DFT results

| Compound | Space group | System | Method | Result | measured |
|---|---|---|---|---|---|
| La3Ir4Si4 | Immm | - | PBE | density 9.92 g/cm^3; energy relative to competing phases 15 meV per atom; cohesive energy per atom 6.47 eV per atom; electronic density of states at the Fermi level N(E_F) 0.53 per eV per atom | - |
| YMg2 Laves phase | - | - | r2SCAN | shear modulus 27 GPa; Young's modulus (Y) 68 GPa | - |
| Cs2LiGaF6 | P-3m1 | - | r²SCAN+rVV10 | magnetic moment 0.00 μB/atom | - |
| LaScS3 | Pnma | - | PBE | density 4.05 g/cm^3; energy relative to competing phases -20 meV per atom; cohesive energy per atom 5.61 eV per atom | - |
| Mn2GeTcO6 | R3 | transition: Curie | r2SCAN | magnetic disordering energy 59 meV per spin; proportion of spin magnitude preserved under magnetic disorder 101 %; pressure change on spin disordering 1.1 GPa | - |
| CuMnSeI | Pmm2 | - | r²SCAN+rVV10 | calculated band gap 1.72 eV | - |
| rhombohedral sodium metaniobate | R3c | - | r2SCAN | heat of formation -2.74 eV per atom | NaNbO3 (orthorhombic perovskite, Pbcm): formation enthalpy -1299 kJ/mol (powder, 298 K, oxide melt solution calorimetry with thermochemical cycle) |
| SbC2F3 | Pm | - | r²SCAN+rVV10 | shear modulus 31 GPa; Young's modulus (Y) 77 GPa | - |
| sodium trifluoromanganate | Pnma | - | r2SCAN | calculated band gap 3.13 eV | - |
| Ta2MoB4 | Imm2 | - | r2SCAN | magnetic moment 0.00 μB/atom | - |
| lithium borofluoride | Cmcm | - | r²SCAN0 | calculated band gap 12.61 eV | - |
| MgCr3HfN5 | Cm | - | r2SCAN | heat of formation -1.17 eV per atom | - |
| CsCl-type rubidium iodide | Pm-3m | - | HSE06 | calculated direct gap E_g^dir 4.69 eV | RbI (rocksalt, Fm-3m): band gap 6.1 eV |
| K3Bi3O8 | Pm | - | r²SCAN+D3 | magnetic moment 0.00 μB/atom | - |
| NaTlMnI4 | I-4 | - | r2SCAN | calculated direct gap E_g^dir 3.06 eV | - |
| Na2RuNbO6 | C2/m | - | r2SCAN | average volume per atom 11.3 A^3/atom | - |
| Fe2NiN | C2221 | - | r2SCAN | shear modulus 77 GPa; Young's modulus (Y) 203 GPa | - |
| KAuTe | P-6m2 | - | PBE | average volume per atom 33.1 A^3/atom | KAuTe (P63/mmc): volume 30.36 Å³/atom (diffraction) |
| Ce3V2N6 | I4/mmm | - | r2SCAN | density 7.11 g/cm^3; cohesive energy per atom 6.13 eV per atom; electronic density of states at the Fermi level N(E_F) 0.40 per eV per atom | - |
| V2Be3Si | Cmcm | - | r2SCAN | bulk modulus B 186 GPa | - |
| LaHBr2 | P6_3/mmc | - | PBE | calculated band gap 3.69 eV | - |
| α-chromium sesquioxide | - | - | r²SCAN+rVV10 | shear modulus 118 GPa; Young's modulus (Y) 304 GPa | shear modulus 123.2 GPa (α-Al2O3 type (trigonal), single crystal, 293 K, Hill average, ultrasonic pulse), Young's modulus 276 GPa (possibly elevated) |
| KAgVF7 | Imma | - | r²SCAN+U | magnetic moment 0.00 μB/atom | - |
| PtRuF6 | R-3 | - | r²SCAN+rVV10 | average volume per atom 12.7 A^3/atom | - |